Computed values

Calculations on BaSiP2 (space group #15) with r2SCAN+rVV10 yield a cell volume per atom of 24.8 A^3/atom. With r2SCAN+rVV10, we obtain for a GeAsSe(0 0 1) slab (space group #52) an ionization potential (IP) of 5.91 eV. Calculations on GaAl3P4 (space group #215) with HSE yield a calculated Eg (direct) of 2.31 eV, a calculated density of 2.78 g/cm3 and an E_hull (compound itself excluded from the hull) of 3 meV per atom. With a Pourbaix diagram (r2SCAN, with tabulated energies of ions and oxides), we obtain for Ta2MoIr (space group Fm-3m) (pH: 7) an energy above the Pourbaix hull at pH = 7 and E = 1.23 V of 6.87 eV per atom, a dissolved plus gaseous atom fraction on an O- and H-free basis (pH = 7, E = 1.23 V) of 21 % and a volume ratio of oxygen-containing solid products to the parent phase at pH 7 and 1.23 V of 2.1. Calculations on La3InO6 (space group #36) with r2SCANh yield a calculated band gap of 4.13 eV. Calculations on the Sc_V defect in scheelite ScVO4 with the study of a defect (r2SCAN, against HSE06's band edges) yield a ΔEf of the defect at midgap under optimal growth conditions for its formation of 2.38 eV. Calculations on FeAs3O9 (space group Cc) with r2SCAN+U yield a cell volume per atom of 13.8 A^3/atom. With r²SCAN, we obtain for a ScZrGe4(1 0 2) slab (space group #38) a surface energy σ of 1.18 J/m2. With r²SCAN, we obtain for Ti5CuSb2 (space group #140) a calculated density of 6.53 g/cm3, an E_hull (compound itself excluded from the hull) of 17 meV per atom, a cohesive energy per atom of 4.50 eV per atom and a D(EF) of 0.81 per eV per atom. Calculations on ZrMnIr (space group #63) with r²SCAN yield a bulk modulus K of 174 GPa. Calculations on the Vac_O[0] defect in clinopyroxene SrMnGe2O6 with r2SCAN+U yield a M_tot(with vacancy) − M_tot(pristine) of 0.00 Bohr magnetons. With a Pourbaix diagram (r2SCAN, with tabulated energies of ions and oxides), we obtain for cubic BaZrO3 (pH: 7) an energy above the Pourbaix hull at pH = 7 and E = 1.23 V of 0.23 eV per atom, a dissolved plus gaseous atom fraction on an O- and H-free basis (pH = 7, E = 1.23 V) of 50 % and a volume ratio of oxygen-containing solid products to the parent phase at pH 7 and 1.23 V of 0.5. Calculations on Mn24BrF47 (space group #1) with r2SCAN+U yield an elastic shear modulus of 25 GPa and a modulus of elasticity of 68 GPa. Calculations on Ba3In2O5ClF (space group #107) with r²SCAN yield a heat of formation of -2.64 eV per atom. With r²SCAN, we obtain for BaRh6Si4 (space group #187) a cell volume per atom of 15.1 A^3/atom. With band alignment in G0W0 (on r2SCAN's bands), we obtain for a Dy3NTe3(1 1 -1) slab (space group #14) (remark: about 0.9 eV less on a face of like energy; 4f levels left out) a ΔEc relative to Si (G₀W₀, lowest-energy surface) of 0.94 eV. With r²SCAN, we obtain for L21 Ni2VGa a heat of formation of -0.30 eV per atom. Calculations on Mg2Fe2ZrTi(PO4)6 (space group R3) with r2SCAN+U yield a heat of formation of -2.70 eV per atom. With r2SCAN+U, we obtain for ZnMoO2 (space group #166) a heat of formation of -1.37 eV per atom. With r²SCAN, we obtain for TiNbN2 (space group P63/mmc) an elastic shear modulus of 182 GPa and a modulus of elasticity of 455 GPa. Calculations on LiIn5S8 (space group #111) with HSE yield a calculated band gap of 2.36 eV. Calculations on Mg3In5 (space group #139) with r²SCAN yield a mean surface energy of the equilibrium morphology of 0.49 J/m2, a flatness of the crystal's equilibrium form of 1, an elongation of the crystal's equilibrium form of 1.04, an equilibrium morphology sphericity of 0.93 and an energy of formation for a particle 5 nanometres in size of -0.003 eV per atom. Calculations on TcAl15C8 (space group #156) with r²SCAN yield a cell volume per atom of 13.1 A^3/atom. With HSE, we obtain for Ga2SiS (space group I-42d) a calculated Eg (direct) of 2.30 eV and a calculated band gap in the presence of spin-orbit coupling of 2.09 eV.